Simulation summary

r2SCAN meta-GGA predicts that B₆Ce [Pm-3m, No. 221] (ε_[111] = +1%, uniaxial) (remark: doubtful) has a density of states within about 0.2 eV of the Fermi level of 0.740 states/eV per atom and a spin polarisation near the Fermi level of 76.89 %.
DFT (PBEsol) predicts that AlNb₈Ni₂Si [P422, No. 89] has a density of states within about 0.4 eV of the Fermi level of 0.880 states/eV per atom.
DFT (PBE) gives AgAsBrNi [R3m, No. 160] (1.5 GPa) a change in volume of -2.526 %.
DFT-LDA gives HfMo3N4 [P4/mmm] a density of states at the Fermi level of 0.657 states/eV per atom.
HSE06 hybrid DFT gives B20 RuSi (-0.75% isotropic strain within the (001) plane) (remark: doubtful: the step to a band edge, which was taken from another method's bands, may not hold here) a calculated smallest direct gap of 0.843 eV. Experiment gives unstrained RuSi (P213) a band gap of 0.31 eV (activated resistivity).
PBE+D3(BJ) predicts that PbSb2O6-type O₆Sb₂Sr [P-31m, No. 162] (+3% isotropic strain within the (0001) plane) has a volume of 15 Å³ per atom. In the lab, unstrained O6Sb2Sr (P-31m) shows a volume of 14.35 Å³/atom (294 K, diffraction).
DFT (PBEsol) predicts that CaGeHNi [P4/nmm, No. 129] (+1% isotropic strain within the (100) plane) has a density of states within about 0.2 eV of the Fermi level of 0.352 states/eV per atom, an energy relative to the unstrained cell of 0.994 meV/atom and a mean in-plane stress, positive in tension of 1.208 GPa.
DFT (PBE) gives cubic Na₂S (+0.8% isotropic strain within the (001) plane) a volume of 24 Å³ per atom. Measurements on unstrained Na2S (Fm-3m) find a volume of 23.39 Å³/atom (diffraction).
DFT-LDA gives CdSeTeZn [P3m1, No. 156] (+0.75% isotropic strain within the (11-20) plane) an electron effective mass of 0.07 electron masses.
DFT (PBE) predicts that NbO₅P [P4/nmm, No. 129] (-3% isotropic strain within the (001) plane) has a lowest optical phonon at the zone centre (negative if imaginary) of -90.41 cm⁻¹.
DFT (PBE) gives α-quartz GeO2 [P3121] (remark: doubtful) a mean distance to the nearest neighbour of 1.766 Å.
PET-OMAD-S (machine-learned potential) predicts that SiGe [P63mc] (-3% biaxial strain in the (11-20) plane) has an energy relative to the unstrained cell of 18.76 meV/atom and a mean in-plane stress, positive in tension of -4.701 GPa.